Computed values

Within DFT-PBEsol, Cd2HgSeTe2 (#119) (remark: without LO-TO splitting) is found to have a highest-frequency Γ mode without LO–TO splitting of 167 cm-1.

Within DFT-PBEsol, B1 lithium chloride (remark: without LO-TO splitting) is found to have a highest-frequency Γ mode without LO–TO splitting of 207 cm-1. In experiments on LiCl (Fm-3m), the highest zone-centre phonon is 201 cm⁻¹ (film, far-infrared transmission).

Within DFT-PBE, alpha-germanium telluride (#160) (biaxially strained by -3% in the (0001) plane) (remark: without LO-TO splitting) is found to have a highest-frequency Γ mode without LO–TO splitting of 154 cm-1. In experiments on unstrained GeTe (rhombohedral, R3m), the highest zone-centre phonon is 122 cm⁻¹ (A1 mode, Raman).

RuRh (P-3m1) was studied in DFT-PBEsol (remark: without LO-TO splitting), where its highest-frequency Γ mode without LO–TO splitting equals 277 cm-1.